DFT results

With hybrid DFT (HSE06), we obtain for the potassium scandium oxide KScO2 in No. 33 a theoretical minimum direct band gap of 5.15 eV.
Calculations on the sodium lithium gold sulfide Na2Li3AuS3 in No. 66 with DD-r²SCANH with spin-orbit coupling yield an Eg^dir − Eg (DD-r2SCANH) of 0.00 eV.
With r²SCANh, we obtain for anti-Ruddlesden-Popper Ca4P2O a theoretical electronic band gap of 2.14 eV.
With DFT-PBE, we obtain for AlBC in No. 63 an average volume per atom of 9.3 A^3/atom.
Calculations on the cesium copper vanadium selenide Cs2CuVSe4 in No. 70 with DFT-PBE yield an E_form of -0.94 eV atom⁻¹.
With DFT (r2SCAN), we obtain for the lithium zinc silicide Li2ZnSi in No. 194 a B0 of 50 GPa.
Calculations on FeGeP2 in I-42d with DFT (r2SCAN) yield an E_form of -0.07 eV atom⁻¹.
With DFT (r2SCAN), we obtain for the calcium tantalum oxide CaTa2O6 in No. 162 a magnetic moment of 0.00 Bohr magnetons per atom.
With DFT (r2SCAN), we obtain for Lu6NiPdSn intermetallic in No. 71 a mass density of 10.26 g/cm3, a cohesive energy of 4.75 eV atom⁻¹ and a N(EF) of 0.695 per eV per atom.
Calculations on TlSb2AsTe2 in P-3m1 with hybrid DFT (HSE06) yield a Heyd–Scuseria–Ernzerhof (HSE06) energy gap Eg of 0.00 eV.
With PBE0, we obtain for rock salt NaCl an average volume per atom of 22.5 A^3/atom. Experiment gives it a volume of 21.99 Å³/atom (293 K, diffraction).
Calculations on the cobalt manganese iron oxide CoMnFe2O6 in No. 146 with hybrid DFT (HSE06) yield a theoretical minimum direct band gap of 2.25 eV and a mass density of 5.46 g/cm3.